Calculated properties

MgCd2ZnS4 (space group P3m1) / r²SCAN / average volume per atom: 23.3 Å³/atom
IPPd$_2$Sb$_2$ (space group P2$_1$) / GGA-PBEsol / average volume per atom: 21.6 Å³/atom
MgHg2S2Se (space group P3m1) / GGA-PBE / ΔE$_f$: -0.54 eV/atom
hcp Ta (space group P6$_3$/mmc) / GGA-PBEsol / density of states within about 0.2 eV of the Fermi energy: 1.288 states/eV per atom
Cs$_2$CuNbSe$_4$ (space group Fddd), [001] axis strained uniaxially by +4.5% / GGA-PBEsol / theoretical VBM–CBM gap: 1.63 eV
CaHf$_2$O$_6$Pb (space group P4/mmm) / GGA-PBE / lowest zone-center optical phonon frequency (negative if imaginary): -189.9 1/cm
ordered Na$_3$OBr$_{0.5}$I$_{0.5}$ (space group P4/mmm), under biaxial strain of +1% in the (100) plane / GW (G0W0@PBE) / theoretical VBM–CBM gap: 3.17 eV
HfMoCN (space group R3m), on the lattice of TiMoCN / SCAN / density of states within about 0.2 eV of the Fermi energy: 0.313 states/eV per atom / average Fermi velocity: 6.334 10⁵ m/s
HfO$_4$W (space group P$\bar{6}$m2) / GGA-PBE (remark: doubtful: it includes the strain energy of another functional's geometry) / ΔE$_f$: -2.25 eV/atom
BCo (space group Cmcm) / PET-OMat-S (machine-learned potential) / average volume per atom: 7.8 Å³/atom; vs experiment: BCo (Pnma): volume = 7.86 Å³/atom (diffraction)
C$_3$Si$_2$Ta (space group P3m1) / r²SCAN+rVV10 / theoretical density: 6.907 g cm⁻³ / mean nearest-neighbour (NN) spacing: 1.853 Å / a-axis lattice constant: 2.873 Å / length of lattice vector c: 9.187 Å / average distance from the Ta site to its first coordination shell: 2.220 Å
HfSiV$_2$ (space group Fm$\bar{3}$m) / PET-OMat-S (machine-learned potential) / bulk modulus B: 143 GPa